Simulation summary

Within HSEsol, TlIF6 (space group R-3m) (lattice parameters set to CsIF6 values) is found to have a calculated lowest direct bandgap of 4.826 eV and a median energy of optical transitions of 9.154 eV.

Within r2SCAN+D3(BJ), W3ZrS7Te (space group P3m1) (pressurized to 4 GPa) is found to have an atomic volume of 18.5 Å3/atom.

Within HSE06, KNaCu2C4 (space group P4/mmm) is found to have an optical absorption threshold at 10 per micron of 3.132 eV, a reflectance at 589 nm of 12.40 %, a real part of the complex refractive index at 589 nm of 2.087, an Im(ñ) at 589 nm of 0.000, a real part of the complex refractive index at 193 nm of 1.218 and an Im(ñ) at 193 nm of 0.654.

Cu5AgP (space group P4/mmm) was studied in PET-OMat-S (machine-learned potential), where its heat of formation equals 0.02 eV per atom.

Within AM05, Nb2WVS8 (space group Cmmm) is found to have a DOS near EF (about ±0.4 eV) of 0.655 states/eV per atom, a spin polarisation in the vicinity of the Fermi level of 11.88 % and a largest local spin magnetic moment μ_spin of 1.168 μB.

Within TASK, MgCd2Te3 (space group C2) (+3% shear strain between [100] and [010]) is found to have a reciprocal of the direction-averaged inverse hole effective mass of 0.428 mₑ.

Co2Ni9As (space group P4/mmm) (biaxial ε∥ = -1.6%, (001) plane) was studied in v2-sregTM, where its total magnetic moment per atom equals 0.71 μ_B/atom.

Within rVV10, C8H10N2O6 (space group P1) (+2.4% uniaxial strain along [100]) is found to have a calculated band-gap energy of 2.65 eV.

Within r²SCAN, Sn3SeTe2 (space group P-3m1) (P-3m1 order with 33% unlike pairs) is found to have a calculated band-gap energy of 0.00 eV.

Zn3SnHg2S6 (space group P1) was studied in HSE06, where its calculated lowest direct bandgap equals 1.990 eV.

half-Heusler ScNiSb was studied in HSE06, where its calculated band-gap energy equals 0.41 eV. In experiments on it, the band gap is 0.38 eV (Arrhenius fit of resistivity).

Within PBEsol, ScMnPt2 (space group P4/mmm) is found to have an atomic volume of 15.4 Å3/atom.

ZrTiS3Se (space group Cm) was studied in HSE06+D3(BJ), where its calculated band-gap energy equals 0.63 eV.

Within PET-OMAD-S (machine-learned potential), InAl2N2P (space group P3m1) is found to have a heat of formation of -0.47 eV per atom.

In2Al3PAs4 (space group Imm2) was studied in evGW@r2SCAN, where its calculated lowest direct bandgap equals 2.013 eV.

Sr2CaPBi (space group P4/mmm) (pressurized to 3 GPa) was studied in r2SCAN+D4, where its atomic volume equals 33.2 Å3/atom.

Within PBEsol, ordered Cd0.8Zn0.2S (space group I-4m2) (biaxial ε∥ = -2.4%, (001) plane) is found to have an optical absorption threshold at 10 per micron of 2.758 eV, a reflectance at 589 nm of 21.55 %, a real part of the complex refractive index at 589 nm of 2.702, a real part of the complex refractive index at 193 nm of 2.139 and an Im(ñ) at 193 nm of 1.846.

Within LDA, Cd2Sn2SiO8 (space group C2/m) is found to have a calculated lowest direct bandgap of 0.968 eV.

CuCdAlTe3 (space group Cm) was studied in PBEsol, where its bulk modulus equals 51 GPa.

Bi5As4Te (space group Immm) (pressurized to 3 GPa) was studied in PBEsol, where its atomic volume equals 26.4 Å3/atom.

Within r²SCAN, CdHg4Se2Te3 (space group C2/m) (remark: doubtful: it includes the strain energy of another functional's geometry) is found to have a heat of formation of -0.14 eV per atom.

CrZrN2 (space group C2/m) (parallel spin alignment) was studied in WC, where its calculated band-gap energy equals 0.00 eV.

Within r²SCAN, Rh5Ni3 (space group Cmmm) (lattice parameters set to Cu5Ni3 values) is found to have a calculated band-gap energy of 0.00 eV.

Within LDA, MgAg2F8 (space group I422) is found to have an atomic volume of 11.7 Å3/atom.